DFT results

compound  symmetry  case  theory  remark  result  observed
HfZrTi$_2$N$_2$  Pm  -  GGA-PBEsol  without LO-TO splitting  highest zone-center phonon frequency 595 cm-1  -
Al2S2IBr  Cm  -  PET-OMat-S+D3(BJ) (machine-learned potential)  -  shear modulus (Hill average) 8.73 GPa; Young's modulus (Hill average) 21.87 GPa; Poisson's ratio (Hill average) 0.253  -
Fe5Ga  C2/m  +1.6% uniaxial strain along [010]  GGA-PBEsol  -  density of states within about 0.2 eV of the Fermi level 0.643 states/eV per atom; spin polarisation near the Fermi level 7.36 %; largest spin moment on one atom 2.294 μB; energy relative to the unstrained cell 1.979 meV/atom; uniaxial stress, positive in tension 3.673 GPa  -
ZrTiAg  P4/mmm  -  EAM (force field)  -  elastic constant C44 56.80 GPa; Poisson's ratio (Hill average) 0.371; longitudinal speed of sound in a polycrystal 4.553 km/s; transverse speed of sound in a polycrystal 2.062 km/s; elastic Debye temperature 256.8 K  -
zircon-type lutetium(III) phosphate  I4$_1$/amd  at 8 GPa  r2SCAN meta-GGA  -  lattice constant a 6.676 Å; lattice constant c 5.902 Å; density 6.816 g/cm³; mean distance to the nearest neighbour 1.643 Å; shortest distance from O to its first shell of neighbours 1.530 Å; longest distance from O to its first shell of neighbours 1.530 Å  LuPO4 (I41/amd) at ambient pressure: density = 6.53 g/cm³; LuPO4 (zircon, I41/amd) at ambient pressure: a = 6.798, c = 5.961 Å
NiPtCu$_8$  P4/m  -0.8% biaxial strain in the (001) plane  GGA-PBEsol  -  lowest optical phonon at the zone centre (negative if imaginary) 118.6 cm⁻¹  -
GdCuO$_2$  P6$_3$/mmc  at 3 GPa  GGA-PBEsol  -  change in volume -2.353 %  -
bismuthinite (bismuth sulphide)  -  +0.75% biaxial strain in the (100) plane  evGW0@r2SCAN  -  calculated band gap 1.92 eV  unstrained Bi2S3 (orthorhombic, Pnma): band gap = 1.3 eV
wurtzite BeS  P63mc  at 3 GPa  r2SCAN meta-GGA  -  change in volume -2.891 %  -
rhombohedral RbLi₂AsBr₆  R3̄, #148  -  r2SCAN0  -  calculated band gap 4.80 eV  -
TlSiP  R3m  -  PET-OMAD-S (machine-learned potential)  without LO-TO splitting  highest zone-center phonon frequency 448 cm-1  -
ordered Mg$_{0.75}$Cd$_{0.25}$  Fm$\bar{3}$m  on the lattice of Mg3Nd  GGA-PBEsol  -  lowest optical phonon at the zone centre (negative if imaginary) 74.17 cm⁻¹  -
MoSi2-type Zr$_2$Pd  -  +4.5% shear strain between [110] and [001]  HSE06 hybrid DFT  -  calculated band gap 0.00 eV  -
L12 FePd$_3$  -  -  HSE06 hybrid DFT  -  volume 14.5 Å³/atom  -
Ag$_2$Pt$_5$Cu  I4/mmm  -  rMS-RPBEl  doubtful: the k-mesh, or the interpolation on it, may be too coarse  density of states within about 0.2 eV of the Fermi level 0.746 states/eV per atom  -
BaZn2SnGe  Imm2  -  vdW-DF-C09  -  density of states within about 0.2 eV of the Fermi level 0.251 states/eV per atom  -